Calculated properties

According to DFT-PBEsol, Cd3STeSe in Pmm2 (1 + 1 superlattice) has a mean distance from Te to its 4 nearest neighbours of 2.781 Å.
According to PBE0@PBE, GaAlO3 in Cm has a calculated band gap of 5.84 eV. Experiment gives GaAlO3 (alloy, R-3c) a band gap of 6.45 eV (film, XPS energy-loss onset).
At the DFT (LDA) level, a 2D sheet of TiSSe (two layers, parallel, Se over S) (remark: doubtful) shows a work function of 5.71 eV.
At the DFT-PBE level, In2AlGaP2As2 in P1 (2 + 2 superlattice) shows an electron effective mass of 0.05 electron masses.